Simulation summary

Formula  Symmetry  Case  Method  Remark  Result  measured
WTi3SSe7  P3m1  -  r²SCAN+D3(BJ)  without LO-TO splitting  top zone-centre optical mode 374 1/cm  -
Au5Al3 intermetallic  P4/mmm  -  DFT (PBEsol)  -  V/N 16.1 Å^3/atom  -
calcium magnesium phosphide (CaMg5P4)  P-3m1  +0.8% biaxial strain in the (0001) plane  r²SCAN+D3(BJ)-ATM  -  average high-frequency dielectric constant 7.434; mean long-wavelength refractive index 2.727; birefringence Δn (n_e − n_o) 0.076  -
Ba2MoZnN  P4/mmm  -  SevenNet-l3i5 (machine-learned potential)  -  elastic stiffness coefficient c44 15.44 GPa; Hill-averaged Poisson ratio 0.318; longitudinal wave speed c_L in a polycrystal 3.816 km/s; polycrystalline transverse sound velocity 1.969 km/s; Debye temperature derived from elastic moduli 223.9 K  -
ZnCN2  I-4m2  -  DFT-LDA  -  average electron effective mass 0.67 mₑ  -
BaSrPt2Ga2 intermetallic  P-3m1  -  HSE06 hybrid DFT  without LO-TO splitting  top zone-centre optical mode 187 1/cm  -
Ga2Al3N5  R3m  at 6 GPa  mTASK  -  calculated VBM–CBM gap 4.27 eV  Ga2Al3N5 (alloy, P63mc): band gap 5.0 eV (film, 10 K, band-edge photoluminescence peak)
Li2ThGeSe2S2  P2/m  -  HSE06 hybrid DFT  -  average distance between Se and its 6 nearest neighbours 2.816 Å; average distance between S and its 6 nearest neighbours 2.816 Å  -
KB2SbO6  R-3  -  DFT (PBEsol)  -  elastic stiffness coefficient c33 56.21 GPa; elastic stiffness coefficient c44 19.60 GPa; Hill-averaged Poisson ratio 0.252; longitudinal wave speed c_L in a polycrystal 5.447 km/s; polycrystalline transverse sound velocity 3.139 km/s; Debye temperature derived from elastic moduli 445.6 K  -
La4Au2Zn5Ag intermetallic  Fmm2  -  HSE06 hybrid DFT  -  calculated VBM–CBM gap 0.00 eV  -
TaW4 intermetallic  R-3m  +1% biaxial strain in the (11-20) plane  HISS  -  V/N 16.3 Å^3/atom  -
Ga5As4Sb  R3m  -  DFT (PBEsol)  without LO-TO splitting  top zone-centre optical mode 263 1/cm  -
Pt5Zn3 intermetallic  R-3m  -  r²SCAN+D3(BJ)  -  D(E) averaged from about 0.2 eV below to about 0.2 eV above E_F 0.406 states/eV per atom  -
Cs3KH4O4  P1  -  r2SCAN meta-GGA  -  bulk modulus K 21 GPa  -
Al4GeAs2Se  I-42m  -  r2SCAN meta-GGA  doubtful: two programs disagree under PBEsol  V/N 23.3 Å^3/atom  -
RbCd2BO3Br2  R32  -  r2SCAN meta-GGA  -  heat of formation -1.81 eV atom⁻¹  -
cobalt boride (CoB)  I41/amd  -  TPSS  -  V/N 7.7 Å^3/atom  CoB (Pnma): volume 7.86 Å³/atom (diffraction)
Sc2AsSe  Pmmn  -  HSE06 hybrid DFT  doubtful: it includes the strain energy of another functional's geometry  heat of formation -1.74 eV atom⁻¹  -
ZrTaSnS6  P3m1  at 1 GPa  rVV10  without LO-TO splitting  top zone-centre optical mode 355 1/cm  -
MnPbAl2 intermetallic  I4/mmm  -  DFT (PBEsol)  -  D(E) averaged from about 0.2 eV below to about 0.2 eV above E_F 0.439 states/eV per atom; mean carrier speed at the Fermi energy 6.401 10⁵ m/s; electron spin polarization in an energy window around E_F 2.21 %; Hill-averaged shear modulus G_H 10.95 GPa; polycrystalline Young's modulus (Hill) 31.09 GPa; elastic stiffness coefficient c11 111.5 GPa  -
rubidium calcium fluoride (Rb2CaF4)  I4/mmm  -  DFT (PBEsol)  -  V/N 19.4 Å^3/atom  -
rock-salt ZnS  Fm-3m  -  PET-MAD-S 1.6 (machine-learned potential)  without LO-TO splitting  top zone-centre optical mode 101 1/cm  ZnS (F-43m): highest zone-centre phonon 277.5 cm⁻¹ (16 K, Raman scattering)
cobalt platinum hydride (CoPtH6)  R-3  -  rSCAN  -  calculated VBM–CBM gap 0.00 eV  -
SnGeO4  Cmmm  +1.5% biaxial strain in the (001) plane  r2SCAN meta-GGA  -  V/N 10.9 Å^3/atom  -
MgCu4In intermetallic  F-43m  -  DFT (PBEsol)  -  heat of formation -0.12 eV atom⁻¹  -
magnesium zinc oxide (MgZn3O4)  Cmmm  -  DFT (PBEsol)  without LO-TO splitting  top zone-centre optical mode 520 1/cm  -
Sr2FeO2F2  I4/mmm  -3.6% uniaxial strain along [110]  HSE06 hybrid DFT  doubtful  calculated VBM–CBM gap 1.71 eV  -
Sc6TeS12  R-3  -  r2SCAN meta-GGA  doubtful: the gap is so narrow that the bands may be crossed or inverted  calculated direct band gap 0.212 eV  -
Zr3S4Te2  P-3m1  -0.5% biaxial strain in the (0001) plane  r2SCAN meta-GGA  -  D(E) averaged from about 0.2 eV below to about 0.2 eV above E_F 0.217 states/eV per atom  -
magnesium mercury telluride (MgHgTe2)  I-42d  -  DFT (PBEsol)  -  elastic stiffness coefficient c13 33.75 GPa; elastic stiffness coefficient c33 49.79 GPa; elastic stiffness coefficient c44 17.88 GPa; Hill-averaged Poisson ratio 0.353; longitudinal wave speed c_L in a polycrystal 3.067 km/s; polycrystalline transverse sound velocity 1.460 km/s  -
BaB2SiS6  P1  -  HSE06 hybrid DFT  -  calculated VBM–CBM gap 3.78 eV  -
AgMnO2  C2/m  +1% biaxial strain in the (100) plane  HISS  not the ground state  calculated VBM–CBM gap 2.73 eV  unstrained AgMnO2 (C2/m): band gap 1.43 eV (powder, indirect optical transition)